DFT results

LiSrP in P6̄2m, no. 189 by DFT (PBE) → mass per unit volume 3.09 g/cm^3, formation energy with respect to competing phases 29 meV per atom, crystal binding energy relative to isolated atoms 3.21 eV/atom
AgNiF₃ in P6₃/mmc, no. 194 by DFT (PBE) → largest atomic magnetic moment 1.62 μB, magnetization 0.00 T, ferromagnetic stabilization energy relative to the lowest competing magnetic order -2 meV per magnetic atom
Cs₂CaTe₂ in Cmc2₁, no. 36 by DFT (PBE) → volume per atom 50.9 Å³ per atom
Cr₃TeBr₄Cl₃ in P3m1, no. 156 by r²SCAN+rVV10 → volume per atom 25.4 Å³ per atom
MnPSe3 in R-3 by r²SCAN linear response → Néel temperature in the mean-field approximation (linear response) 159 K
YCoGeH2 in P63/mmc by r²SCAN+rVV10 (remark: the magnetic order is undecided) → largest atomic magnetic moment 0.22 μB, magnetization 0.06 T, spin polarization ratio at the Fermi energy (absolute value) 25 %, ferromagnetic stabilization energy relative to the lowest competing magnetic order 0.9 meV per magnetic atom
PbBi₄Te₄S₃ in P3̄m1, no. 164 by optB86b-vdW → formation enthalpy -0.35 eV/atom
CaLa₄Si₃O₁₃ in P6₃, no. 173 by DFT (r2SCAN) → electronic contribution to the dielectric constant from r2SCAN 3.54
Ba3CdN in Cmcm by DFT (r2SCAN) → largest atomic magnetic moment 0.33 μB, magnetization 0.00 T, spin polarization ratio at the Fermi energy (absolute value) 0.0 %, ferromagnetic stabilization energy relative to the lowest competing magnetic order -26.3 meV per magnetic atom
calcium monophosphide in P6̄2m, no. 189 by DFT (r2SCAN) → total magnetic moment per atom 0.00 μ_B/atom
AgAsSe2 in R-3m by DFT (r2SCAN) → volume per atom 21.4 Å³ per atom [measured: volume 22.54 Å³/atom (diffraction)]
CoFeO₂(OH)₂ in Pm, no. 6 by DFT (r2SCAN) → bulk modulus K 154 GPa
Na₂BaAs₂ in I4/mmm, no. 139 by HSEsol → calculated bandgap energy 0.06 eV
RbFe₂OF₅ in I4₁md, no. 109 by r²SCAN+U → total magnetic moment per atom 0.00 μ_B/atom
Li₂HfN₂ in P3̄m1, no. 164 by DFT (r2SCAN) → shear elastic modulus 128.6 GPa, Young modulus 298 GPa
Ba₇MnHgGe in P4/nmm, no. 129 by DFT (r2SCAN) → formation enthalpy -0.28 eV/atom